First-principles data

compound  space group  system  measured  theory  remark  result
F on O's site in amorphous In-Ga-Zn oxide (In:Ga:Zn = 1:3:6)  -  at an O site originally bonded to Ga at 1.87 Å, Zn at 1.97 Å, Zn at 2.05 Å, Zn at 2.05 Å  -  r2SCAN meta-GGA  a learned potential made the glass; not checked against measurements; one site in one model; includes a lasting rearrangement of the glass  reaction energy ΔE for V_O (charge 0) + ½F2 → filled site (charge +1) with EF at the conduction band minimum (negative if favourable) -4.98 eV; reaction energy ΔE for V_O (charge +2) + ½F2 → filled site (charge +1) with EF at the conduction band minimum (negative if favourable) -4.61 eV
Au adatom at the S surface of suspended single-layer Janus 2H-WSSe  -  -  -  HSE06 hybrid DFT  -  favoured charge state q for EF in the middle of the gap 0.00 e; q_max (stable charge states) 1 e; most negative stable charge state 0.00 e
clean (0001) facet of Co  -  reaction Ru(EtCp)2 → C14H17Ru* + H* (by C-H scission; Ru(EtCp)2 = bis(ethylcyclopentadienyl)ruthenium) at a full inhibitor layer of 3-hexyne (bound by hexyne → C6H9* + ½ H2; 3.4 per nm²), less one molecule per cell,, surface cell area 1.47 nm²  -  optB88-vdW//r²SCAN+rVV10  not checked against measurements  ETS − E(separated reactants) 0.03 eV; reaction barrier from the adsorbed state 1.03 eV; change in transition-state energy due to the inhibitor (inhibited − uninhibited, most favorable site on each) 0.48 eV; ΔE, separated reactants → adsorbed products -0.36 eV
Si–O bond-breaking reaction in HF-assisted aqueous hydrolysis of a low-k organosilicate, modeled by the Si(OSiH3)2(CH3)-OSiH3 cluster  -  direct mechanism with no adduct intermediate, 3 additional explicit waters, etchant concentration 1 mol/L  -  ωB97M-V/C-PCM//B3LYP-D4  this method missed its lab check  G(reactant complex) − G(separated reactants) at 25 °C 39.4 kJ/mol; Gibbs free energy of the transition state (Si–O formation, Si–O cleavage and 5 H transfers) relative to the separated reactants at 25 °C 114.5 kJ/mol; Gibbs energy ΔG of the post-reactive complex relative to the reactants at infinite separation (25 °C) 48.0 kJ/mol
monoclinic HfO2  P21/c  V_O–F_O complex, O sites with 3 Hf ligands, mean bond length 2.08 Å, and 3 Hf ligands, mean bond length 2.08 Å, net spin moment 1 μB when the charge is +2 and 0 μB when it is +1, metastable geometry at charge +1  -  HISS  the pair isn't bound at some charges; such values missed their lab check  Franck–Condon energy EFC in final charge state +2, from the ground-state geometry of initial charge state +1 1.17 eV; Huang–Rhys factor S for relaxation in charge state +2 from the geometry of charge state +1 38; ħΩ (charge +2, +2/+1 configuration coordinate) 25 meV; Franck–Condon energy EFC in final charge state +1, from the ground-state geometry of initial charge state +2 1.09 eV; Huang–Rhys factor S for relaxation in charge state +1 from the geometry of charge state +2 37; ħΩ (charge +1, +2/+1 configuration coordinate) 24 meV
diamond cubic Si  Fd-3m  Mo_Si, ground-state configuration in each charge state  -  HSE06 hybrid DFT  -  formation energy change ΔE_form of the defect in charge state 0 for a -1.5% hydrostatic change in cell volume 56 meV; formation energy change ΔE_form of the defect in charge state 0 for a +1.5% hydrostatic change in cell volume -56 meV; formation energy shift for q = 0 under -2% in-plane biaxial strain on (001), energetically preferred orientation 70 meV; formation energy shift for q = 0 under +2% in-plane biaxial strain on (001), energetically preferred orientation -110 meV; change in defect formation energy at -1% strain under uniaxial stress along [110] for charge state 0, most favorable orientation 18 meV; change in defect formation energy at +1% strain under uniaxial stress along [110] for charge state 0, most favorable orientation -25 meV
SiClF2_ad → SiF2_ad + Cl_ad on RhSi(011) (MnP-type, Si-terminated, axes b < a < c)  -  -  -  r²SCAN+rVV10//rev-vdW-DF2  not checked against measurements  ΔE_rxn (species adsorbed separately) -0.45 eV
substitutional W at the Ru site 0.2 Å below the Ru/Si-terminated (110) surface of CsCl-type RuSi  -  -  -  rev-vdW-DF2  -  vertical position of W above the clean surface's outermost atoms -0.03 angstrom; off-centre displacement of the tungsten atom 0.14 angstrom; nearest W–Si separation 2.57 angstrom; nearest W–Ru separation 2.92 angstrom; QTAIM charge of W 0.24 e; greatest distance moved by a host atom 0.07 angstrom
clean (111) facet of Cu  -  full inhibitor layer of hexamethyldisilazane (bound by SiMe3(NHSiMe3) → Si2C6H18N* + ½ H2), 1.48 nm² supercell, coverage of 2.7 molecules/nm²  -  r²SCAN+rVV10  this method missed its lab check on layers' densities and losses; the full layer is unfavourable at 200 °C and 100 Pa; this layer may not form  total reaction energy of the layer divided by its number of molecules -0.14 eV; reaction energy for returning the most weakly bound molecule to the layer -0.26 eV
B2 LuMg  -  -  a = 3.727 Å (diffraction)  RPBE  -  a-axis lattice constant 3.772 angstrom
TaN(001)/a-Al2O3/TaN(001) stack  -  N atom (bonded to 1 Al at 1.76 Å and 4 Ta at 2.13 to 2.33 Å; 0.7 Å outside the electrode's outer plane) in a stack  -  r²SCAN ΔSCF  atoms' shifts narrowly missed their lab check; one small model of the interface; the stack has a lower, rebuilt form  Fermi-level-referenced N 1s binding energy (calibrated with one measured line) 397.65 eV; N 1s core-level shift relative to the mean binding energy inside the electrode -0.34 eV
amorphous In-Ga-Zn-O (In:Ga:Zn = 2:1:1)  -  Ga atom (bonded to 4 O; 3.07 Å from the defect) at interstitial H (charge -1; as a hydroxyl; nearest metals Ga at 2.5 Å, Ga at 2.6 Å, In at 2.8 Å, Ga at 3.1 Å and Ga at 3.1 Å)  -  r2SCAN meta-GGA  such values missed their lab check; a learned potential made the glass; it may ionize in a larger cell; metals trap two of the electrons, and in HSE06 such forms are almost never as stable as charge +1; includes a lasting rearrangement of the glass  ⁷¹Ga quadrupolar coupling constant C_Q 6.5 MHz; asymmetry ηQ of the quadrupole coupling tensor 0.12
SiH3CH3_ads on molybdenum (110)  -  -  -  detailed balance with unit sticking on rev-vdW-DF2  this method missed its lab check on binding energies; some starts fell apart, so it may be short-lived  log10 of the thermal desorption rate constant k_des in s⁻¹ at 200 °C -4.9; log10 of the thermal desorption rate constant k_des in s⁻¹ at 300 °C -1.2; log10 of the thermal desorption rate constant k_des in s⁻¹ at 400 °C 1.4
amorphous Si3N4 film surface with NH2 and NH site densities of 4.3 and 4.3 nm⁻², respectively  -  reaction N-H* + Mo(MeCp)(CO)2(NO) → N-Mo(CO)2(NO)* + MeCpH (Mo(MeCp)(CO)2(NO) = dicarbonyl(methylcyclopentadienyl)(nitrosyl)molybdenum) at a full inhibitor layer of acetylacetone (enol) (bound by Hacac + NH2* → C5H7O2* + NH3; 3.4 per nm²), less one molecule per cell,, surface cell area 1.16 nm²  -  HSE06-D3(BJ)//r²SCAN+rVV10  not checked against measurements; its edge-sharing tetrahedra may be unusually reactive; one patch of a glass that a learned potential made; the separated products may be too high; the slab has a lower form  reaction energy from the separated reactants to the separated products 1.93 eV
single Cu atom adsorbed on Al(100)  -  -  -  r²SCAN+rVV10  -  nearest-neighbour distance to Al at the preferred adsorption site 2.35 angstrom; adatom z coordinate at its ground-state site, with the clean surface's topmost atom at z = 0 0.76 angstrom; unsigned Hirshfeld spin moment of the adatom in its ground-state adsorption site 0.00 μ_B
amorphous InGaZnO4 of low density (4.75 g/cm³)  -  O atom (of a hydroxyl; neighbours Ga at 2.04 Å (which has 5 O), In at 2.26 Å (5 O), In at 2.42 Å (6 O); H at 0.976 Å; 0.98 Å from the defect) at interstitial H (charge +1; as a hydroxyl; nearest metals Ga at 2.5 Å, In at 2.8 Å, In at 2.9 Å, In at 3.0 Å and In at 3.0 Å)  -  r²SCAN ΔSCF  a learned potential made the glass; includes a lasting rearrangement of the glass; without the cell's charged background, about 0.2 eV higher per unit of positive charge  O 1s chemical shift in binding energy, referenced to the average of all O sites in the defect-free film 1.25 eV
ZB AsGa  -  H_i–V_Ga complex, charge -1, spin 1/2, about Cs symmetry, nucleus: As with 4 Ga at 2.45 to 2.47 Å, 4.15 Å from the atom with the most spin, mean of 2 alike  -  r²SCAN on HSE06 geometries  probably depends on the cell's size; rough, as it's sensitive to the k-mesh  ⁷⁵As nuclear quadrupole coupling constant 9.03 MHz
4H-CSi  -  N_i–P_Si complex, 4H polytype, charge 0, Cs symmetry, local vibrational mode: the highest of 3, an asymmetric C-N-P stretch  -  PBEsol at r²SCAN's lattice  -  harmonic vibrational wavenumber 1360 cm-1
BN  F-43m  Fe solute atom at an B lattice site, coherent TB on (111),, rotation twin, q = 0  -  PBEsol on r²SCAN geometries  not checked against measurements; the reference site may not be converged; the guest's magnetic state differs between sites; this method finds another magnetic state  E_seg at the site nearest the fault plane, negative for binding 0.142 eV; segregation energy at the lowest-energy site near the fault (negative = bound) 0.111 eV
Ge(100)-(2×1) with two H per dimer, one on each dimer atom  -  reaction Ge-H* + GeH4 → Ge-GeH3* + H2, 1.28 nm² surface unit cell, gas-phase pressure of 10 Pa  -  transition-state theory on ωB97M-V//r²SCAN+rVV10  r2SCAN+rVV10 missed its lab check on sticking probabilities; other bonds change too  Arrhenius activation energy of the reaction from the adsorbed state at 250 °C 2.27 eV; log10 of the rate constant from the adsorbed state in s⁻¹ at 250 °C -9.8; lg(k_rev/s⁻¹), T = 250 °C -14.2; decadic logarithm of the reaction probability per incident molecule at 250 °C -22.2
the aqueous cleavage of the Ta-N bond of TaO(OH)2-NHTaO(OH)2 (a cluster model of the oxidised surface of a nitride of Ta) by HF with H3O⁺  -  3 further explicit waters, etchant at 1 mol/L, its parts already together, a path on which the metal first binds the new group  -  ωB97M-V/SMD//B3LYP-D4  this method missed its lab check; includes the metal's uptake of water; the metal may hold too few waters; forms with a further bridge, which can be much lower, were left out  G(reactant complex) − G(separated reactants) at 25 °C -122.3 kJ/mol; ΔG at 25 °C from the separated reactants to the first transition state (Ta–F bond formation with hydrogen transfer) -111.5 kJ/mol; Gibbs free energy change from the separated reactants to the bond-intact intermediate bearing a new non-water ligand on the metal center at 25 °C -178.7 kJ/mol; Gibbs energy of the Ta–N cleavage transition state (TS2) at 25 °C measured from the reactants at infinite separation -124.1 kJ/mol; Gibbs energy ΔG of the post-reactive complex relative to the reactants at infinite separation (25 °C) -226.4 kJ/mol
CH2CHC(O)CHCCHC* + O* → CHCHC(O)CHCCHC* + OH* step on the (0001) surface of Ru  -  -  -  harmonic transition-state theory on r²SCAN+rVV10//rev-vdW-DF2  the same calculation in rev-vdW-DF2 missed its lab check on barriers  log10(kf/s⁻¹) at 200 °C, per site at unit coverages -3.5; log10(kf/s⁻¹) at 300 °C, per site at unit coverages -0.6; log10(kf/s⁻¹) at 400 °C, per site at unit coverages 1.5; log10 kb (s⁻¹ per site, unit coverages) at 300 °C 3.2
a-SiBCN (8 at.% H, Si28B24N54C8H10 supercell)  -  reaction Si-N + H2 → Si-H + H-N of one molecule with one Si-N bond, one representative scissile bond (1.77 Å), attacked Si centre bound to 4 N, leaving-group N bound to 1 B and 2 Si at 110° and 130° to the scissile bond  -  PBE0-D3(BJ) on r²SCAN+rVV10 geometries  barely checked against measurements; the glass is a bond-switching model; this glass's gap and easiest reactions may be those of defects; probably about 0.2 eV too low, to judge by coupled cluster on molecules; the highest of 2 saddles; the attacked bond doesn't fully break  transition state energy ETS (referenced to the free gas and pristine glass) 2.51 eV; transition-state energy above the molecule's lowest state beside the bond 2.71 eV
polar Pca2_1 Hf0.5Zr0.5O2(001) slab between the (110) faces of two tungsten electrodes shorted together  -  8 cation planes thick, ordered alloy, bcc W strained to fit the film, abrupt single-domain model, polarization counted from cubic fluorite, with Nb in place of all the outermost cations and 1/2 O added for each outermost cation at its top interface, at the top electrode  -  TASK on r²SCAN+rVV10 geometries  the same calculation in r2SCAN+rVV10 missed its lab check; includes any change in the interface's bonding  ferroelectric modulation of the electron barrier height (polarisation away from minus towards the electrode) 0.21 eV
the gas-phase dissociative ionization e⁻ + HfCl(OH)2 → Hf(OH)2⁺ + Cl + 2 e⁻  -  -  -  r²SCAN-D4//ωB97X-D3(BJ)  not checked against measurements  thermochemical threshold at 0 K 11.76 eV
the gas-phase dissociation MnH(CO) → MnH + CO  -  -  -  CCSD(T)//ωB97X-D3(BJ)  not checked against measurements; spin-contaminated; a ground state's spin is unsure  bond dissociation energy D_0 0.49 eV
rutile TiO2 with 1 Ca for Ti and 2 F for O in 16 formula units  -  lowest arrangement found, stress-free, space group P1, the ideal rutile cell's axes a ≤ b, single domain at 0 K and fixed strain  -  DFT-LDA  the same calculation in r2SCAN+rVV10 missed its lab check; the rutile cell can't hold a distortion that may lower it; the cell is polar, so this may be a frozen ferroelectric's response; undoped rutile TiO2 comes out much too soft  ΔD/(ε0 ΔE) along c between E = ±1 MV/cm 235; field-induced polarisation along c at 1 MV/cm, stiffer sense 20.19 μC cm⁻²; volumetric energy density stored at a c-axis bias of 1 MV/cm of the stiffer polarity 8.25 J/cm³; P_ind (1 MV/cm, c axis, softer polarity) 21.25 μC cm⁻²; volumetric energy density stored on charging to 1 MV/cm along c with the softer bias polarity 8.64 J/cm³
polar Pca2₁ phase of HfO2 with 12.5 cat.% In and 12.5 cat.% Nb  -  zero stress, single Hf24In4Nb4O64 SQS, lowest-energy unconstrained switching path found, 32 f.u. reversed  -  r²SCAN+rVV10  not checked against measurements; the saddle is unconfirmed  ferroelectric switching barrier 50.8 meV per formula unit
the gas-phase dissociative electron attachment e⁻ + CH2ClBr → CHClBr⁻ + H  -  -  -  B2GP-PLYP-D3(BJ)//ωB97X-D3(BJ)  not checked against measurements  thermochemical threshold at 0 K 2.55 eV
one Zn atom on a free-standing 1H-WS2 sheet with an O impurity on one S site of the upper surface  -  adsorption from the upper side, 81 sheet atoms per supercell  -  r²SCAN+rVV10  -  top filled electronic level, measured from the vacuum level on the side where the atom sits -5.65 eV; LUMO energy referenced to vacuum at the atom-bearing face -4.10 eV
TiN(001)/a-HfO2/TiN(001) stack  -  mean line of the regular O atoms 3 to 5.5 Å from the metal in the amorphous HfO2 in a stack  -  LAK ΔSCF on r²SCAN geometries  one small model of the interface; the stack has a lower, rebuilt form; the oxide's binding energies are probably too high  Fermi-level-referenced O 1s binding energy (calibrated with one measured line) 531.43 eV
antiperovskite InNSc3  -  geometry optimized at the r²SCAN level  -  PBEsol + Boltzmann transport with a constant mean free path  the same calculation in r2SCAN missed its lab check  ordinary RH (295 K, B → 0) -3.86 ×10⁻¹⁰ m³/C